DFT results

Within GGA-PBEsol, Sr4CuAuAs2 (space group I4mm) (remark: doubtful) is found to have an electronic DOS in a window of about ±0.4 eV centered on the Fermi energy of 0.285 states/eV per atom.

Within r2SCAN meta-GGA, BaMgAg2P2O8 (space group No. 147) is found to have a heat of formation of -2.38 eV/atom.

chalcopyrite AgAlS2 (under biaxial strain of +2% in the (100) plane) was studied in HSE06 hybrid DFT, where its calculated Eg^dir equals 3.130 eV, its strain energy equals 3.703 meV/atom and its average in-plane stress (tensile positive) equals 1.399 GPa. As measured, unstrained AgAlS2 (I-42d) has a band gap of 3.13 eV (single crystal, room-temperature gap).

In4Ga2Te3Se3 (space group P3m1) (+1.2% biaxial strain in the (0001) plane) was studied in HSE06+D3, where its calculated Eg^dir equals 0.766 eV, its strain energy equals 2.135 meV/atom and its average in-plane stress (tensile positive) equals 0.864 GPa.